First-principles data

## CdSnGeO₄ (Pmc2₁), Si on the Ge site, 1 out of 4
hybrid DFT (HSE06) results
calculated largest gap near EF: 1.563 eV
calculated energy of the lowest unoccupied state relative to the highest occupied state: 1.563 eV

## Li₂PdBr₆ (P3̄1m), 2D slab, 2 ML
DFT-LDA results
valence band maximum below the vacuum level: 7.11 eV

## LaAgZn₂ (Fm3̄m), Sn on the Zn site, 1 out of 16
PET-OMAD-S (machine-learned potential) results
substitutional energy: -0.87 eV

## Ge11Si5 (Cm), neutral Ge vacancy (site 8 of 11), 48-atom cell
SOGGA11 results
remark: doubtful
total spin moment per cell: 0.010 μ_B
highest spin moment of any atom: 0.001 μ_B

## CoPd₂(100) surface (C2/m), d_slab = 9.7 Å
hybrid DFT (HSE06) results
calculated energy gap: 0.00 eV

## Nb₄Cr₄CN₃ (Amm2), neutral C self-interstitial, pure-element reservoirs, 24-atom supercell
MS-PBEl results
remark: doubtful: it includes the strain energy of another functional's geometry
formation enthalpy: 1.27 eV

## Sc₄Pt₂CuCd (C2/m)
DFT (r2SCAN) results
volume per atom: 18.3 Å³/atom

## Ti8AlGa5 (C2/m)
DFT (r2SCAN) results
ΔEf: -0.49 eV/atom

## BaSbAs₂ (C2/m), In on the Sb site, 1 out of 8
r²SCAN+SOC results
remark: doubtful: it includes the strain energy of another functional's geometry
substitutional energy: 0.45 eV

## AgInP₂Se₆ (P3̄1c), 2D slab, 1L
rVV10 results
ΔEf: -0.11 eV/atom

## La2Ni3IrGe4 (P-4m2), Mn substituting for Ni (5-fold site), 1 in 12
DFT (r2SCAN) results
remark: doubtful
substitutional energy: 1.01 eV

## PbSnRu₂O₆ (R3)
hybrid DFT (HSE06) results
density of states within about 0.4 eV of the Fermi energy: 0.149 states/eV per atom
degree of spin polarisation around EF: -98.28 %
highest spin moment of any atom: 0.959 μ_B

## YScO2 (R-3m), V substituting for Sc, 1 in 7
DFT (r2SCAN) results
unit-cell edge length a: 3.557 Å
c-axis length: 18.13 Å
average bond length at the dopant site (2 nearest neighbors): 1.890 Å
relative change in volume per atom: -0.902 %

## ZnIn₂SnO₆ (R3), neutral In self-interstitial, pure-element reservoirs, 40-atom supercell
PET-OMat-S (machine-learned potential) results
formation enthalpy: 3.89 eV

## YbCr₄Al₈ (I4/mmm)
DFT-LDA results
density of states within about 0.4 eV of the Fermi energy: 0.791 states/eV per atom

## CoAu₂CuSn₄ (P2/m), Cd on the Cu site, 1 out of 4
DFT (r2SCAN) results
substitutional energy: 0.86 eV

## Y₂Sc₂O (P4/mmm), In on the Sc site (12-fold site), 1 out of 12
DFT (r2SCAN) results
density of states within about 0.4 eV of the Fermi energy: 0.992 states/eV per atom

## CsRbIn₂O₂ (Cm)
r²SCAN+D3(BJ)-ATM results
calculated Eg^dir: 1.616 eV

## Y3ZrIr8 (Cm)
DFT (r2SCAN) results
unit-cell edge length a: 9.184 Å
lattice parameter b: 5.302 Å
c-axis length: 9.187 Å

## Zr₂VS₄Te₂ (Cm), neutral interstitial H, pure-element reservoirs, 27-atom supercell
SevenNet-l3i5 (machine-learned potential) results
remark: doubtful: it includes the strain energy of another functional's geometry
formation enthalpy: 0.27 eV

## Sc2RhZn (Fm-3m)
rMS-RPBEl results
density of states within about 0.2 eV of the Fermi energy: 0.574 states/eV per atom
mean Fermi speed: 5.696 10⁵ m/s

## Cs₂PoI₆(111) surface (Fm3̄m), d_slab = 6.8 Å
hybrid DFT (HSE06) results
⟨dNN⟩: 3.216 Å
film thickness (nucleus to nucleus): 3.470 Å
shortest interatomic contact: 2.999 Å

## LiCoSO4F (P-1), Bi substituting for Co (site 1 of 2), 1 in 4
DFT (r2SCAN) results
substitutional energy: 1.86 eV

## LiNbO3-type MgTiO3 (R3c), Ru substituting for Ti, 1 in 8
hybrid DFT (HSE06) results
calculated energy of the lowest unoccupied state relative to the highest occupied state: 1.999 eV
total spin moment per cell: 2 μ_B

## WRu₃(100) surface (I4/mmm), d_slab = 9.5 Å
DFT (PBEsol) results
surface energy γ: 3.50 J/m²

## Ga2Te5 (Cmc21), sheet, 1 layer
HISS results
calculated Eg^dir: 1.887 eV
mh* (harmonic average over directions): 0.408 m0
measured: Ga2Te5 (I4/m): smallest direct gap 1.36 eV (film, optical absorption corrected for scattering)

## InGa3PAs3 (Pmm2), neutral As-on-In antisite, 32-atom cell
DFT (r2SCAN) results
average outward displacement of the defect's nearest neighbors: 0.000 Å
largest host-atom relaxation distance: 0.037 Å

## Au₇Cu₂ (P3̄1m), Pt on the Au site (next to 6 Au and 6 Cu), 1 out of 21
TM results
remark: doubtful: it includes the strain energy of another functional's geometry
substitutional energy: -0.21 eV

## TaZn₂Al₅ (C2/m), Hf on the Ta site, 1 out of 4
TM results
remark: doubtful: it includes the strain energy of another functional's geometry
substitutional energy: -0.45 eV

## Ru2OsP12 (P1)
DFT-LDA results
remark: doubtful
mh* (harmonic average over directions): 0.563 m0

## InGa₂Al₃P₆ (P4̄m2), neutral P antisite on the Al site (site 2 of 2), pure-element reservoirs, 24-atom supercell
DFT (r2SCAN) results
formation enthalpy: 3.47 eV

## PtAu2Zn (P4mm), Hg substituting for Zn, 1 in 8
HSE12s results
density of states within about 0.4 eV of the Fermi energy: 0.246 states/eV per atom